Simulation summary

PBE run on GaInAg2Se4 (I-4) finished: mean atomic volume = 27.3 Å^3/atom
PBEsol run on double perovskite Ba2YBiO6 (Fm-3m) finished: mean atomic volume = 15.7 Å^3/atom; vs experiment: volume = 15.73 Å³/atom (diffraction)
MACE-MPA-0 (machine-learned potential) run on ordered WGe0.2Si1.8 (Fmm2), (001) in-plane biaxial strain of -2% finished: mean atomic volume = 13.3 Å^3/atom
r2SCAN run on W2NbTaAs8 (Cm), (100) in-plane biaxial strain of -3% finished: mean atomic volume = 16.9 Å^3/atom
PBE run on body-centered cubic Mo, P = 8 GPa finished: mean atomic volume = 15.3 Å^3/atom; vs experiment: Mo (Im-3m) at ambient pressure: volume = 15.58 Å³/atom (diffraction)
LDA run on rock-salt ScN (Fm-3m) finished: mean atomic volume = 10.9 Å^3/atom; vs experiment: volume = 10.94 Å³/atom (diffraction)
rSCAN run on Ga5AlAs6 (P3m1) finished: mean atomic volume = 22.9 Å^3/atom
SevenNet-0 (machine-learned potential) run on rhombohedral LaOF finished: mean atomic volume = 16.2 Å^3/atom; vs experiment: volume = 15.96 Å³/atom (diffraction)